DFT results

Q: What does PET-OMat-S (machine-learned potential) give for trigonal Sn3S2Se in P-3m1, no. 164?
A: The bulk modulus B_0 is 53 GPa.

Task: estimate the MACE-MPA-0 (machine-learned potential) result for cubic MnCd2SiO6 in Fm-3m, no. 225 (remark: not the ground state).
Answer: minimum optical phonon frequency ω_min at the Γ point (imaginary modes negative) -280.0 cm-1

Q: What does DFT-LDA give for tetragonal RuWTa2 in P4/mmm, no. 123 (-1.5% strain applied along the [110] axis)?
A: The density of electronic states g(E) within roughly 0.2 eV on either side of the Fermi level is 0.440 states/eV per atom.

Task: estimate the DFT-LDA result for hexagonal ScSrGeH in P-6m2, no. 187 (remark: without LO-TO splitting).
Answer: highest Γ-point phonon frequency 866 cm-1

Task: estimate the MEAM (force field) result for SiC in R-3m (+1.6% uniaxial strain along [11-20]).
Answer: elastic strain energy 2.922 meV/atom and uniaxial normal stress (compression negative) 5.900 GPa

Q: What does PBEsol+SOC give for cubic Al4PAs3 in P-43m, no. 215 (uniaxial ε_[001] = +2%, ε_⊥ = 0)?
A: The theoretical direct gap E_g,dir is 1.111 eV.

Task: estimate the MACE-MPA-0 (machine-learned potential) result for rhombohedral MgSnN2 (magnesium tin nitride) in R3m, no. 160.
Answer: minimum optical phonon frequency ω_min at the Γ point (imaginary modes negative) 119.7 cm-1

Q: What does DFT (PBEsol) give for trigonal TaZr in P-3m1, no. 164?
A: The minimum optical phonon frequency ω_min at the Γ point (imaginary modes negative) is -98.36 cm-1.

Q: What does PBE+D3(BJ) give for hexagonal In2CdGeO6 in P-6m2, no. 187 (keeping the CdIn2SiO6 lattice)?
A: The avg. NN distance r_NN is 1.993 Å and the ⟨d_NN⟩ (Ge site, 2-fold coordination) is 1.790 Å.

Task: estimate the WC result for anatase-type ZrO2 in I41/amd (-1.5% uniaxial strain along [001]).
Answer: average volume per atom 14.1 Å³ per atom
In experiments on unstrained ZrO2 (P21/c), the volume is 11.70 Å³/atom (diffraction).

Q: What does DFT (PBEsol) give for Pb4GeSeTe4 in R3m (+1.6% biaxial strain in the (0001) plane)?
A: The average electron effective mass is 0.51 m0.

Task: estimate the PET-MAD-S 1.6 (machine-learned potential) result for orthorhombic MoW2O9 in Cmmm, no. 65 (uniaxial ε_[010] = +2%, ε_⊥ = 0).
Answer: elastic strain energy 6.377 meV/atom and uniaxial normal stress (compression negative) 6.740 GPa